Simulation summary

When Co2PtNi2 (R-3m) (+0.8% biaxial strain in the (0001) plane) is calculated with PBE, the mean density of states in a window of roughly ±0.2 eV centred on E_F is 1.225 states/eV per atom, the spin polarisation in the vicinity of the Fermi level is -73.62 % and the maximum local spin moment is 1.835 Bohr magnetons. We ran PBE+D4 on P-aurous bromide and found that its lowest optical-branch frequency at the BZ center (negative for an imaginary mode) is 20.92 cm-1. We ran PET-MAD-S 1.6+D3(BJ) (machine-learned potential) on HgPSe3 (C2/m) (+2% biaxial strain in the (001) plane, other dimensions held) and found that its strain energy is 5.516 meV per atom and its ⟨σ_∥⟩ (tension positive) is 1.672 GPa. We ran PBE on ordered Hg0.5Zn0.5Te (P63mc) and found that its atomic volume is 32.9 Å^3/atom. When Mn2Fe2CoNi3 (P4mm) (+1.5% biaxial strain in the (001) plane) is calculated with MEAM (force field), the strain energy is 3.815 meV per atom and the ⟨σ_∥⟩ (tension positive) is 3.375 GPa. When Cd2HgS2Se (P3m1) is calculated with Stillinger-Weber (force field) (remark: without LO-TO splitting), the highest phonon wavenumber at q = 0 (without LO–TO splitting) is 366 cm-1. When Nb2VN3 (Immm) (at 3 GPa) is calculated with PW91, the mean density of states in a window of roughly ±0.2 eV centred on E_F is 0.564 states/eV per atom, the spin polarisation in the vicinity of the Fermi level is 21.50 % and the maximum local spin moment is 0.984 Bohr magnetons. We ran PBE on BiAlO3 (C2/m) and found that its calculated E_g is 1.44 eV. We ran HSE06 on 2H-CuAlO2 (P63/mmc) and found that its calculated E_g is 3.52 eV. When AuScHf2O6 (Pmm2) is calculated with PBEsol, the atomic volume is 13.7 Å^3/atom. When TaPtSe4 (P2/m) is calculated with rev-vdW-DF2 (remark: doubtful: it includes the strain energy of another functional's geometry), the ΔE_f is -0.46 eV/atom. When YNbO4 (Imm2) is calculated with PBE, the effective mass of electrons is 1.17 mₑ. When La2FeAlO6 (P4/mmm) is calculated with PBE (remark: doubtful), the maximum local spin moment is 2.117 Bohr magnetons. When ordered Ga0.4Al0.6As (I-4m2) (+1.6% biaxial strain in the (001) plane) is calculated with PBE, the lowest optical-branch frequency at the BZ center (negative for an imaginary mode) is 59.86 cm-1. When HgInGaTe4 (Ama2) is calculated with mBJ, the harmonic mean of the directional hole effective masses is 0.253 mₑ. When BaSrZrSnO6 (Pmmm) is calculated with rigid-ion Morse (force field), the atomic volume is 14.2 Å^3/atom. We ran PBEsol on NdFeNi4 (P-6m2) (at 12 GPa) and found that its atomic volume is 12.5 Å^3/atom. We ran r2SCAN+rVV10 on TiAsCl (P3m1) (+2% biaxial strain in the (0001) plane) and found that its strain energy is 6.065 meV per atom and its ⟨σ_∥⟩ (tension positive) is 2.318 GPa. We ran MACE-MPA-0 (machine-learned potential) on BaPbHf2O6 (P4/mmm) (remark: without LO-TO splitting) and found that its highest phonon wavenumber at q = 0 (without LO–TO splitting) is 737 cm-1. When Heusler LuCu2In (Fm-3m) is calculated with PET-MAD-S 1.6 (machine-learned potential), the atomic volume is 17.1 Å^3/atom. In the lab, it shows a volume of 17.24 Å³/atom (diffraction). When Fe2PBi (P-6m2) (at 2.5 GPa) is calculated with CHGNet 0.3.0 (machine-learned potential), the atomic volume is 15.6 Å^3/atom. When anatase TiO2 (I41/amd) (+3% biaxial strain in the (100) plane) is calculated with PBEsol, the strain energy is 16.40 meV per atom and the ⟨σ_∥⟩ (tension positive) is 7.339 GPa. We ran PBEsol on Sr2MnFeO6 (Fm-3m) and found that its net spin moment is 0.69 μB/atom. We ran GFN1-xTB (tight binding) on hexagonal close-packed titanium (+0.5% biaxial strain in the (0001) plane) and found that its lowest optical-branch frequency at the BZ center (negative for an imaginary mode) is 153.0 cm-1.